Simulation summary

When Na6K3As2P (Immm) is calculated with DFT-HSE06, the lattice constant a is 5.173 Å, the lattice constant b is 7.308 Å, the lattice constant c is 15.50 Å, the density is 2.471 g/cm³, the mean distance to the nearest neighbour is 3.138 Å and the shortest distance from K to its first shell of neighbours is 3.143 Å.
When SnGe5 (Imm2) (+3% (010) biaxial strain) is calculated with DFT-r2SCAN, the lattice constant a is 4.240 Å, the lattice constant b is 12.21 Å, the lattice constant c is 6.010 Å, the density is 5.142 g/cm³, the mean distance to the nearest neighbour is 2.513 Å and the shortest distance from Ge to its first shell of neighbours is 2.481 Å.
We ran DFT-r2SCAN on MnP-type nickel monosilicide and found that its lattice constant a is 5.122 Å, its lattice constant b is 3.342 Å, its lattice constant c is 5.559 Å, its density is 6.056 g/cm³, its mean distance to the nearest neighbour is 2.263 Å and its shortest distance from Ni to another atom is 2.263 Å. Measurements on it find a = 5.18, b = 3.34, c = 5.62 Å (diffraction, on the paper's own axes) and a density of 5.86 g/cm³ (B31 (MnP type)).
We ran DFT-r2SCAN on cobalt digermanide (CoGe2) (Fm-3m) and found that its lattice constant a is 5.597 Å, its density is 7.736 g/cm³, its mean distance to the nearest neighbour is 2.424 Å and its mean distance from Ge to its 4 nearest neighbours is 2.424 Å. In the lab, CoGe2 (face-centered orthorhombic) shows a density of 7.5 g/cm³.
When InZn3ScO6 (R3m) is calculated with DFT-r2SCAN, the lattice constant a is 3.357 Å, the lattice constant c is 41.91 Å, the density is 5.505 g/cm³ and the mean distance to the nearest neighbour is 1.989 Å.
We ran DFT-HSE06 on wolframite-type nickel(II) molybdate (-1.2% strain applied along the [100] axis) (remark: not the ground state) and found that its lattice constant a is 4.549 Å, its lattice constant b is 5.716 Å, its lattice constant c is 4.862 Å, its density is 5.745 g/cm³, its mean distance to the nearest neighbour is 1.846 Å and its shortest distance from O to its first shell of neighbours is 1.769 Å.
When AlB4N5 (I-4) (+4.5% biaxial strain in the (001) plane) is calculated with DFT-r2SCAN, the lattice constant a is 6.212 Å, the lattice constant c is 3.685 Å, the density is 3.275 g/cm³, the mean distance to the nearest neighbour is 1.631 Å, the shortest distance from B to its first shell of neighbours is 1.602 Å and the longest distance from B to its first shell of neighbours is 1.656 Å.
We ran DFT-r2SCAN on iron tetranitride (FeN4) (P-1) (-1% (001) biaxial strain) and found that its lattice constant a is 2.930 Å, its lattice constant b is 3.709 Å, its lattice constant c is 3.781 Å, its density is 5.064 g/cm³, its mean distance to the nearest neighbour is 1.442 Å and its shortest distance from N to its first shell of neighbours is 1.313 Å.
When AgAuSc (I4mm) (-1% strain applied along the [110] axis) is calculated with DFT-r2SCAN, the lattice constant a is 3.521 Å, the lattice constant c is 8.852 Å, the density is 10.59 g/cm³, the mean distance to the nearest neighbour is 2.862 Å, the shortest distance from Au to its first shell of neighbours is 2.841 Å and the longest distance from Au to its first shell of neighbours is 3.035 Å.
We ran DFT-HSE06 on In2Al2PAsSb2 (Fmm2) (-1% strain applied along the [100] axis) and found that its lattice constant a is 8.427 Å, its lattice constant b is 8.627 Å, its lattice constant c is 12.22 Å, its density is 4.732 g/cm³, its mean distance to the nearest neighbour is 2.531 Å and its shortest distance from P to its first shell of neighbours is 2.424 Å.
When Ru3LuB2 (P6/mmm) is calculated with DFT-r2SCAN, the lattice constant a is 5.440 Å, the lattice constant c is 3.007 Å, the density is 10.77 g/cm³ and the mean distance to the nearest neighbour is 2.313 Å. In the lab, Ru3LuB2 (P6/mmm) shows a = 5.439 Å (hexagonal CeCo3B2 type).
We ran DFT-r2SCAN on Au2InSb (R-3m) (+2.4% strain applied along the [1-100] axis) and found that its lattice constant a is 4.187 Å, its lattice constant c is 19.09 Å, its density is 11.46 g/cm³, its mean distance to the nearest neighbour is 2.840 Å, its shortest distance from Sb to its first shell of neighbours is 2.850 Å and its longest distance from Sb to its first shell of neighbours is 2.854 Å.
When ZrHfS3Te (Cm) (+1.5% (100) biaxial strain) is calculated with r2SCAN+D3(BJ), the lattice constant a is 14.09 Å, the lattice constant b is 3.790 Å, the lattice constant c is 6.539 Å, the density is 5.300 g/cm³, the mean distance to the nearest neighbour is 2.605 Å and the shortest distance from S to its first shell of neighbours is 2.527 Å.
We ran DFT-r2SCAN on Li4AgCl5 (R3m) (+1% uniaxial strain along [1-100]) and found that its lattice constant a is 3.927 Å, its lattice constant c is 48.94 Å, its density is 2.402 g/cm³, its mean distance to the nearest neighbour is 2.376 Å, its shortest distance from Cl to its first shell of neighbours is 2.354 Å and its longest distance from Cl to its first shell of neighbours is 2.594 Å.
We ran DFT-r2SCAN on Ga4NAs2Sb (I-42m) (at 0.5 GPa) and found that its lattice constant a is 5.509 Å, its lattice constant c is 10.70 Å, its density is 5.774 g/cm³ and its mean distance to the nearest neighbour is 2.191 Å.
When titanium(I) fluoride (TiF) (R-3m) (-2% (0001) biaxial strain) is calculated with r2SCAN+D3(BJ), the lattice constant a is 2.886 Å, the lattice constant c is 20.89 Å, the density is 4.422 g/cm³, the mean distance to the nearest neighbour is 2.078 Å, the shortest distance from F to its first shell of neighbours is 2.078 Å and the longest distance from F to its first shell of neighbours is 2.078 Å.
We ran DFT-r2SCAN on MgZn4O5 (I4/mmm) and found that its lattice constant a is 3.014 Å, its lattice constant c is 21.32 Å, its density is 6.273 g/cm³, its mean distance to the nearest neighbour is 2.120 Å, its shortest distance from O to its first shell of neighbours is 2.103 Å and its longest distance from O to its first shell of neighbours is 2.150 Å.
When InHg2AgS4 (Cm) is calculated with DFT-r2SCAN, the lattice constant a is 15.21 Å, the lattice constant b is 4.148 Å, the lattice constant c is 7.210 Å, the density is 6.155 g/cm³, the mean distance to the nearest neighbour is 2.494 Å and the β of the conventional cell is 116.9 °.
We ran DFT-r2SCAN on CuLaMg2 (F-43m) and found that its lattice constant a is 7.143 Å, its density is 4.576 g/cm³ and its mean distance to the nearest neighbour is 3.093 Å.
When Al2InPAs2 (P3m1) is calculated with DFT-r2SCAN, the lattice constant a is 4.060 Å, the lattice constant c is 9.988 Å, the density is 4.072 g/cm³ and the mean distance to the nearest neighbour is 2.444 Å.
When BiMgBaH (P3m1) is calculated with DFT-HSE06, the lattice constant a is 4.823 Å, the lattice constant c is 5.301 Å, the density is 5.777 g/cm³ and the mean distance to the nearest neighbour is 2.367 Å.
When Eu2O2S (P-3m1) is calculated with DFT-PBEsol, the lattice constant a is 3.840 Å, the lattice constant c is 6.638 Å, the density is 7.210 g/cm³, the mean distance to the nearest neighbour is 2.413 Å and the mean distance from S to its 6 nearest neighbours is 2.895 Å. When Eu2O2S (P-3m1) is measured, a = 3.87, c = 6.68 Å (hexagonal) and the density is 7.04 g/cm³ (hexagonal).
When AgAlSe2 (R-3m) is calculated with DFT-HSE06, the lattice constant a is 3.748 Å, the lattice constant c is 22.99 Å, the density is 5.216 g/cm³ and the mean distance to the nearest neighbour is 2.498 Å. Experimentally, AgAlSe2 (chalcopyrite, I-42d) has a density of 5.07 g/cm³ (X-ray).
When Ru2YGeSi (I4mm) (+3% (001) biaxial strain) is calculated with DFT-r2SCAN, the lattice constant a is 4.324 Å, the lattice constant c is 9.456 Å, the density is 7.360 g/cm³, the mean distance to the nearest neighbour is 2.556 Å, the shortest distance from Si to its first shell of neighbours is 2.382 Å and the longest distance from Si to its first shell of neighbours is 2.554 Å.